Ga4SSe5 (No. 12) by DFT (r2SCAN) => theoretical density 5.423 g/cm3, mean nearest-neighbour distance 2.504 Å, cell parameter a 16.00 Å, unit-cell parameter b 3.695 Å, length of lattice vector c 7.586 Å, conventional unit cell angle β 105.5 °
In4AlP2Sb3 (No. 44) by PET-MAD-S 1.6 (machine-learned potential) => bulk modulus B 53 GPa
Ti3Co3Ge2Si (No. 189) by AM05 => net magnetic moment μ 0.00 μB/atom
KHBr2 (No. 140), under +4.5% shear between [001] and [100] by GW (G₀W₀@r2SCAN) => computed band gap 6.95 eV
C9H11NO3 (No. 1) by HSE06+D3 => cell parameter a 4.738 Å, unit-cell parameter b 6.517 Å, theoretical density 1.386 g/cm3, mean nearest-neighbour distance 1.125 Å [measured: a = 4.801, b = 6.552, c = 7.505 Å (single crystal, 173 K, single-crystal X-ray diffraction, on the paper's own axes)]
Hf3TiFe8 (No. 160), biaxial ε∥ = +0.75%, (10-10) plane by DFT (PBEsol) (remark: doubtful) => V/N 13.4 Å^3/atom
Sn2Si5C (No. 82), biaxial ε∥ = +1.2%, (001) plane by DFT (PBEsol) => strain energy 2.410 meV per atom, direction-averaged in-plane stress σip (positive for tension) 1.632 GPa
Rh4CuAl3 (No. 47), at 1.5 GPa by SG4 => V/N 12.9 Å^3/atom
NbF5 (No. 85) by optB88-vdW => V/N 13.5 Å^3/atom [measured: NbF5 (C2/m): volume 14.72 Å³/atom (diffraction)]
Zr2MnZn (No. 123), at 2.5 GPa by PET-OMat-S (machine-learned potential) => V/N 17.0 Å^3/atom
Ta11W (No. 65) by DFT (PBEsol) => V/N 17.5 Å^3/atom
Fe2CoGe (F-43m), -1% uniaxial strain along [001] by DFT (r2SCAN) => mean density of states in a window of roughly ±0.2 eV centred on EF 0.662 states/eV per atom, average band velocity magnitude at EF 3.670 10⁵ m/s, spin polarization near EF -37.79 %, maximum local spin moment 2.813 μ_B, uniaxial stress (tension positive) -0.778 GPa
MgSiN2 (No. 8) by DFT (r2SCAN) => mean Si-site bond distance (CN = 4) 1.773 Å
Sc4AsTe4 (C2/m) by HSEsol => computed band gap 0.00 eV
Cd8SeTe7 (No. 25) by DFT (r2SCAN) => formation energy per atom -0.58 eV atom⁻¹
CsRbMnF5 (No. 47) by DFT (r2SCAN) (remark: doubtful) => electron effective mass m* 3.82 m₀
NiCuAl4 (No. 12) by DFT (r2SCAN) => mean Ni-site bond distance (CN = 10) 2.641 Å
L12 Fe3Ga (Pm-3m), -1% uniaxial strain along [110] by DFT (r2SCAN) => theoretical density 8.189 g/cm3, mean nearest-neighbour distance 2.549 Å, shortest Fe nearest-neighbour distance 2.549 Å, longest Fe bond length in the first coordination shell 2.579 Å, mean transverse strain ε_trans 0.342 %
CuSbSn (No. 166) by SOGGA11 => computed band gap 0.00 eV
Pt7Ni5 (No. 25), biaxial ε∥ = -2%, (010) plane by DFT (PBEsol) => longest Ni bond length in the first coordination shell 2.999 Å, strain perpendicular to the (010) plane 2.410 %
Ga2Sn4BiAs (No. 39) by DFT (r2SCAN) => longest Ga bond length in the first coordination shell 2.683 Å
SrGeF (No. 166) by hybrid DFT (HSE06) => V/N 21.0 Å^3/atom
MnGe4S5 (I4) by DFT (r2SCAN) (remark: not the ground state) => lowest Γ-point phonon frequency excluding acoustic modes (imaginary reported as negative) 41.32 1/cm
Sn2HfSSe5 (No. 156) by hybrid DFT (HSE06) => electron effective mass m* 0.39 m₀